First-principles data

Formula; Symmetry; System; measured; Method; Magnetic moment [μB per atom]
Co₅CuAg₆; Cmmm; -; -; DFT-HSE06; 0.84
EuCa₆; R3̄; ε_biax = +2.4% in the (0001) plane; -; DFT-HSE06; 1.19
Gd3NiAl3Ge2; P-62m; -; -; DFT-PBEsol; 2.36
YFeNi₄; F4̄3m; -; YFeNi4 (alloy, P6/mmm): saturation moment per atom 0.6667 μB (4 K, magnetometry up to 21 kOe); rMS-RPBEl; 0.76
Er₂SbSe; R3̄m; -; -; DFT-PBEsol; 1.25
FeCu₂; P2₁/m; using the FeIr₂ cell parameters; -; DFT-PBEsol; 0.00
MnIr2Ge; Fm-3m; -; -; DFT-r2SCAN; 1.25
Pb₂RuBiO₆; Fm3̄m; -; -; HSE03; 0.30
Pt₅NiAs; P4/mmm; -; -; SOGGA11; 0.00
Co₅Ni₃Mn₂; Amm2; -; -; DFT-PBEsol; 0.73
VWS3Se; P3m1; at 2 GPa; -; HSE06+D3(BJ); 0.17
Mn3Ge; P63/mmc; -; Mn3Ge (D0_22, I4/mmm): saturation moment per atom 0.23 μB (298 K, composition Mn3.4Ge); DFT-r2SCAN; 1.38